DFT results

At the r2SCAN level, the NdP2(101) surface (P21/c, monoclinic) (remark: 4f levels left out) shows a VBM depth below vacuum of 4.34 eV.
According to r2SCAN, WTc3C2 (P63/mmc, hexagonal) has a formation enthalpy of -0.06 eV per atom.
At the r²SCAN+rVV10 level, the ZnGaAlTeSe3(100) surface (P1, triclinic) (remark: may be polar) shows a surface energy per unit area of 0.57 J/m².
According to r2SCAN, ordered K0.5Li0.5Ge2SiP3 (Pm, monoclinic) has an atomic volume of 23.1 Å³/atom.
According to r²SCAN+rVV10, ordered ScTe0.5Se0.5 (R3m, rhombohedral) has a shear modulus of 49 GPa and a modulus of elasticity of 122 GPa.
According to r2SCAN, HfNbO4 (P-1, triclinic) (remark: the magnetic order is undecided) has a net magnetic moment μ of 0.17 μB/atom.
At the r²SCAN+rVV10 level, SnGe8As (R-3m, rhombohedral) shows a shear modulus of 43 GPa and a modulus of elasticity of 105 GPa.
At the r²SCAN+U level, CsCu3Co4Mn2O12 (C2/m, monoclinic) shows a calculated smallest direct band-gap energy Eg,dir of 2.01 eV.
According to r²SCAN+rVV10, SrY2Te4 (R-3m, rhombohedral) (element: Te) has an E_f(V_Te) at the surface of 3.77 eV.
According to r2SCAN, TiWC2 (P63/mmc, hexagonal) has a theoretical density of 10.51 g cm⁻³, a decomposition energy ΔEd (compound minus competing phases) of 10 meV/atom, an energy of cohesion of 7.57 eV per atom and a Fermi-level density of states of 0.09 per eV per atom.
According to r²SCAN+rVV10, CuIn5S8 (F-43m, cubic) has a theoretical density of 4.87 g cm⁻³, a decomposition energy ΔEd (compound minus competing phases) of -15 meV/atom and an energy of cohesion of 3.75 eV per atom. Experimentally, Cu0.5In2.5S4 (alloy, spinel, Fd-3m) has a density of 4.85 g/cm³ (X-ray density).
At the r2SCAN level, the Sr3WN4(010) surface (Pmn21, orthorhombic) shows a surface energy per unit area of 0.75 J/m².
According to r2SCAN, Rb2Ba2HfNb2O10 (Cmcm, orthorhombic) has a calculated smallest direct band-gap energy Eg,dir of 2.80 eV.
According to HSEsol, Mg5Cd24GeSe30 (C2, monoclinic) has an atomic volume of 27.6 Å³/atom.
According to r²SCAN+rVV10, K2SrB3CN2 (C2, monoclinic) has a net magnetic moment μ of 0.00 μB/atom.
According to r2SCAN, TmCu3I3Br3 (P-31m, trigonal) has an atomic volume of 31.0 Å³/atom.
According to r2SCAN, TiTa3Si2 (Cmmm, orthorhombic) has an atomic volume of 15.9 Å³/atom.
At the r2SCAN level, NaZr2Ta4Bi2 (I4/mmm, tetragonal) shows a net magnetic moment μ of 0.00 μB/atom.
According to r2SCAN, the BiB2AsO6(01-1) surface (P1, triclinic) has a surface energy per unit area of 0.42 J/m².
At the r2SCAN level, La2GaN2 (P21/m) shows a net magnetic moment μ of 0.00 μB/atom.
According to derived from a search for surface states (r²SCAN+rVV10), ordered TlIn0.75Al0.25S2 (P4/nbm, tetragonal) has a semilocal Eg(surface)/Eg(bulk) of 100 %.
At the a learned potential, on a structure that the potential relaxed and DFT didn't level, Sc2HfC2Bi2 (R-3m, rhombohedral) shows a V_MLIP (MLIP-relaxed geometry, not DFT-relaxed) of 19.29 Å³/atom, a MLFF formation energy E_form of the MLFF-optimised structure without DFT re-optimisation of -0.737 eV per atom and a MLP-predicted formation energy with respect to competing phases for a structure relaxed by the MLP only, without DFT of 33 meV/atom.
According to r²SCAN+rVV10, the Zr2N2Te(01-11) surface (P-3m1, trigonal) has an electron work function of 4.49 eV.
According to PBEsol, La6IrGa2 (P-62m, hexagonal) has a theoretical density of 7.74 g cm⁻³, a decomposition energy ΔEd (compound minus competing phases) of 26 meV/atom and a Fermi-level density of states of 0.82 per eV per atom.
At the HSE06 level, AuIn7Ga24O48 (P1, triclinic) shows a calculated fundamental gap including spin–orbit effects of 2.58 eV, a theoretical density of 6.25 g cm⁻³ and a decomposition energy ΔEd (compound minus competing phases) of 32 meV/atom.
At the r²SCAN+rVV10 level, ordered Sr0.5Ca0.5Te (R-3m, rhombohedral) shows a shear modulus of 25 GPa and a modulus of elasticity of 62 GPa.
At the r2SCAN level, MgZn3Te4 (P-43m) shows a calculated smallest direct band-gap energy Eg,dir of 1.88 eV. When MgZn3Te4 (alloy, F-43m) is measured, the band gap is 2.4 eV (UV-vis-NIR transmittance).
According to HSE06, Cs2Ba3Mo3Re2O20 (Cc, monoclinic) has a calculated energy band gap of 4.74 eV.
According to r2SCAN, the Cd3(BO3)2(01-12) surface (R-3c, rhombohedral) has a VBM depth below vacuum of 6.16 eV.
At the r²SCAN+rVV10 level, a neutral missing tellurium atom (v_Te) in BiScTe3 (R3m, rhombohedral) (μ_Te at the Te-rich limit) shows a formation energy of 1.84 eV.
At the r2SCAN level, Li2SiB3 (R-3m) shows a net magnetic moment μ of 0.00 μB/atom.
According to r²SCAN+rVV10, with faces that a learned potential relaxed and DFT didn't, Bi2O3 (Pnma) has an E_form of a 5 nm particle from MLFF-relaxed slabs not re-relaxed in DFT of -1.207 eV per atom.